Computed values

Within DFT-PBE, BaSrZrTiO6 in Pmmm (-1.6% uniaxial strain along [010]) is found to have a cell length a of 4.130 angstrom, a unit-cell edge length b of 5.678 angstrom, a unit-cell edge length c of 5.802 angstrom, a density ρ of 5.615 g/cm^3, a mean distance to the closest neighbouring atom of 2.170 angstrom and a smallest first-neighbour distance of strontium of 2.839 angstrom.

Sn2PtSe6 in P-3m1 (on the lattice of Sn2PtS6) was studied in DFT-HSE06 (remark: doubtful: the gap is so narrow that the bands may be crossed or inverted), where its calculated minimum direct band gap equals 1.435 eV.

A 2D sheet of Br₆GdY was studied in DFT-HSE06, where its VBM depth below vacuum equals 8.42 eV.

hexagonal GeSb₂Te₄ was studied in rev-vdW-DF2, where its energy relative to the R3m phase equals 105.6 meV atom⁻¹.

calcite-type BO₃Sc in R3̄c ((0001) in-plane biaxial strain of +2.4%) was studied in DFT (LDA), where its mean atomic volume equals 9.9 Å3/atom. In the lab, unstrained BO3Sc (R-3c) shows a volume of 9.93 Å³/atom (diffraction).

Li2InAs in P63/mmc (at 2 GPa) was studied in PET-MAD-S 1.6 (machine-learned potential), where its mean atomic volume equals 20.7 Å3/atom.

Within DFT-PBE, CdSe₄Y₂ in P3m1 is found to have a hole effective mass (harmonic mean over directions) of 1.741 m_e.

PbSeTe₂Zn₂ in Imm2 was studied in DFT-PBEsol, where its mean atomic volume equals 31.1 Å3/atom.

Within DFT-PBE, Ba₂O₆SnTi in P4/mmm is found to have a Hill shear modulus of 95.77 GPa, a Young's modulus E in the Hill approximation of 235.9 GPa, a second-order elastic constant C11 of 259.0 GPa, a second-order elastic constant C12 of 88.53 GPa and a second-order elastic constant C13 of 89.85 GPa.

Al₉Nb₃Ti₄ in P4/mmm ((001) in-plane biaxial strain of -2%) was studied in PET-OMAD-S (machine-learned potential), where its strain energy Es equals 6.989 meV atom⁻¹ and its average in-plane stress (tensile positive) equals -3.584 GPa.

Within revPBE, HfN₂W in P6̄m2 (uniaxial strain ∥ [0001]: -2.4%, transverse dimensions constant) is found to have a D(E) averaged from about 0.2 eV below to about 0.2 eV above EF of 0.358 states/eV per atom.

4H-SZn in P6₃mc (-2.25% biaxial strain parallel to (0001), zero out-of-plane strain) was studied in DFT-PBEsol, where its mean distance to the closest neighbouring atom equals 2.284 angstrom, its smallest first-neighbour distance of zinc equals 2.284 angstrom and its first-shell Zn bond distance (max.) equals 2.295 angstrom.

Hf4ZrS2Se8 in P-3m1 (at 1.5 GPa) was studied in PET-OMAD-S+D3(BJ) (machine-learned potential), where its mean atomic volume equals 21.4 Å3/atom.

B2 CoTi in Pm3̄m was studied in DFT-PBEsol, where its D(E) averaged from about 0.2 eV below to about 0.2 eV above EF equals 1.045 states/eV per atom, its average band velocity magnitude at EF equals 3.250 10⁵ m/s and its maximum atom-resolved spin moment equals 0.844 μB.

Within PBE+D3(BJ), SSe in C2 (C2 ordering, 100% unlike pairs) (remark: doubtful) is found to have a unit-cell edge length b of 4.114 angstrom and a unit-cell edge length c of 7.136 angstrom.

Within WC, Ge₃Mn₅ in P6₃/mcm is found to have a D(E) averaged from about 0.4 eV below to about 0.4 eV above EF of 0.646 states/eV per atom, a spin polarization P close to the Fermi level of -21.06 % and a maximum atom-resolved spin moment of 3.102 μB. In experiments on Ge3Mn5 (P63/mcm), the ordered moment is 3.32 μB (for Mn, roughly, the larger of two Mn sites, at 5 K, by neutron diffraction, on a powder).

MgS₃Zn₂ in P3m1 ((0001) in-plane biaxial strain of +3%) was studied in DFT-PBEsol, where its calculated band gap Eg equals 2.08 eV.

Cr₂OSe in R3̄m (in the unit cell of Mn₂OSe) was studied in DFT-PBE, where its D(E) averaged from about 0.2 eV below to about 0.2 eV above EF equals 0.685 states/eV per atom, its average band velocity magnitude at EF equals 2.993 10⁵ m/s, its spin polarization P close to the Fermi level equals 51.73 % and its maximum atom-resolved spin moment equals 3.307 μB.

P₄S₅ in P2₁/m (uniaxial strain ε = +0.75% along [001]) was studied in DFT (LDA), where its calculated minimum direct band gap equals 2.103 eV.

Within LAK, CFeO₂Pb in P4/mmm is found to have a D(E) averaged from about 0.2 eV below to about 0.2 eV above EF of 0.128 states/eV per atom, a spin polarization P close to the Fermi level of 3.44 % and a maximum atom-resolved spin moment of 3.168 μB.

face-centered cubic Pd was studied in vdW-DF-cx, where its second-order elastic constant C44 equals 78.88 GPa. When it is measured, the C44 is 71.6 GPa (fcc).

InNi₂Sb in Pmn2₁ (uniaxial strain ε = -1.5% along [001]) was studied in RPBE, where its D(E) averaged from about 0.2 eV below to about 0.2 eV above EF equals 0.490 states/eV per atom, its strain energy Es equals 0.677 meV atom⁻¹ and its uniaxial stress (tension positive) equals -0.681 GPa.

LiBSiSe4 in I-4 was studied in GW (G₀W₀@PBEsol), where its calculated minimum direct band gap equals 3.583 eV.

Au in Fm3̄m was studied in WC, where its bulk modulus K equals 174 GPa. As measured, Au (Fm-3m) has a bulk modulus of 171.7 GPa (cubic, 298 K, adiabatic).